{"compound": "gaseous AsO2Br", "system": "name: bromodioxoarsenic", "method": "ωB97M-V without VV10//ωB97X-D3(BJ)", "molecular dipole moment [D]": 2.48}
{"compound": "dissociative electron attachment to gas-phase C2H5I yielding C2H5⁻ + I", "system": "parent molecule: iodoethane", "method": "CCSD(T)//ωB97X-D3(BJ)", "remark": "not checked against measurements", "0 K thermochemical limit for the reaction [eV]": 2.54}
{"compound": "loss of one O atom from adsorbed MoO2I2 to the Mo(110) surface, leaving MoOI2* and O*", "method": "optB88-vdW//rev-vdW-DF2", "remark": "the same calculation in rev-vdW-DF2 missed its lab check; it probably has a faster way to split", "activation energy (Ea) relative to the adsorbed reactant state [eV]": 0.40, "ETS relative to the gas-phase reactant [eV]": -5.74}
{"compound": "cleavage of the Si(OH)2-Si backbond by HF2⁻ in water on an edge of the H-capped Si10 cage model of Si(100)", "system": "3 further explicit waters, etchant at 1 mol/L, associative path", "method": "ωB97M-V/SMD//B3LYP-D4", "remark": "this method missed its lab check", "reactant complex (RC) electronic energy relative to infinitely separated reactants [kJ/mol]": -60.2, "E_elec rel. to isolated reactants (TS1, Si-F formation/H transfer) [kJ/mol]": -16.8, "electronic energy of formation of the first intermediate (adduct) from the isolated reactants [kJ/mol]": -46.5, "second-transition-state electronic energy ΔE measured from the isolated reactants (Si–Si bond scission) [kJ/mol]": -37.8, "ΔE_elec of INT2 (bond broken, new group on the center) vs. separated reactants [kJ/mol]": -49.0, "ΔE‡ of TS3 for 3 H transfers, measured from the separated reactants [kJ/mol]": -25.8}
{"compound": "Ti2Rh", "space_group": "I4/mmm", "system": "averaged over orientations, single crystal with fully diffuse surfaces", "method": "r²SCAN + SOC + a Boltzmann size-effect model", "remark": "not checked against measurements; its bulk resistivity comes from a calculation that missed its lab check", "electrical resistivity at T = 295 K for a square cross-section interconnect line with 5 nm width [micro-ohm cm]": 42.0, "electrical resistivity at T = 295 K for a square cross-section interconnect line with 10 nm width [micro-ohm cm]": 26.2, "electrical resistivity at T = 295 K for a square cross-section interconnect line with 20 nm width [micro-ohm cm]": 18.1, "electrical resistivity at T = 295 K for a square cross-section interconnect line with 50 nm width [micro-ohm cm]": 13.4}
{"compound": "hcp Sc", "space_group": "P63/mmc", "method": "rev-vdW-DF2", "atomic volume [Å³/atom]": 24, "experimental value": "volume = 25.00 Å³/atom (diffraction)"}
{"compound": "borophosphosilicate glass with three B and two P to 14 Si (modelled as Si28B6P4O75)", "system": "one triplet O2 molecule, at one cell's bottleneck, in a ring of 5 Si, 1 B, 1 P and 7 O atoms, centred 1.99 Å from the nearest atom of the undisturbed glass, closest contact O to O 2.50 Å, at the transition state", "method": "r²SCAN+rVV10", "remark": "the glass is a bond-switching model; the search can miss sites where the gas takes an electron or reacts", "net molecular charge (Bader) [e]": -0.04, "spin moment on the molecule normalized to the free-molecule value": 0.98, "molecular bond distance d_mol [angstrom]": 1.225, "largest single-atom displacement of the glass network [angstrom]": 0.51, "E_strain (glass) [eV]": 0.31}
{"compound": "amorphous indium zinc oxide with an atomic In:Zn ratio of 1:1", "system": "O atom (bonded to 3 In; 2.07 Å from the defect) at interstitial H (charge +1; as a hydroxyl; nearest metals Zn at 2.3 Å, Zn at 2.5 Å, In at 2.7 Å, Zn at 2.7 Å and In at 2.9 Å)", "method": "DFT (r2SCAN)", "remark": "such values missed their lab check; a learned potential made the glass; includes a lasting rearrangement of the glass", "¹⁷O quadrupole coupling constant (C_Q) [MHz]": 5.13, "η (EFG)": 0.23}
{"compound": "w-aluminum nitride", "system": "Li substitutional on Al (LiAl), neutral, 2 unpaired electrons, 1e20 defects/cm³, averaged over directions", "method": "r²SCAN + T-matrix and Boltzmann transport", "remark": "this method missed its lab check; leaves out scattering by the defect's spin or reorientation; the change in the bonds probably reaches beyond the atoms calculated; rough, as its electronic state depends on the k-points", "lattice thermal conductivity at 300 K with defect scattering from the mass difference only [W/m-K]": 285, "κ_lat at 300 K with the defect modeled as a pure force-constant perturbation [W/m-K]": 128}
{"compound": "SiMe3(NMe2) adsorbed on α-cristobalite SiO2(101) with 4.9 single silanols per nm²", "system": "coverage 0.61 per nm², intact", "method": "r²SCAN+rVV10", "remark": "this method missed its lab check", "E_ads (negative for stable adsorption) [eV]": -1.02}
{"compound": "gamma-indium monoselenide", "space_group": "R3m", "system": "interstitial As (As_i)", "method": "r²SCAN+rVV10", "net atomic charge of As from Bader analysis, defect charge state +1 [e]": -0.42, "net atomic charge of As from Bader analysis, defect charge state 0 [e]": -0.73, "net atomic charge of As from Bader analysis, defect charge state -1 [e]": -0.98}
{"compound": "wurtzite gallium nitride", "system": "Nb substitutional on Ga (NbGa), charge +2, no free-carrier scattering, 1e20 defects/cm³, averaged over directions", "method": "PBEsol (partly with r²SCAN force constants) + T-matrix and Boltzmann transport", "remark": "the same calculation in r2SCAN missed its lab check on dopants that give free carriers; the defect's scattering is probably a little low; from a small supercell, whose images affect the defect strongly", "lattice contribution to thermal conductivity at 300 K including boundary scattering with Lb = 20 nm [W/m-K]": 16.9, "lattice contribution to thermal conductivity at 300 K including boundary scattering with Lb = 100 nm [W/m-K]": 40.1, "lattice contribution to thermal conductivity at 300 K including boundary scattering with Lb = 1000 nm [W/m-K]": 82.4}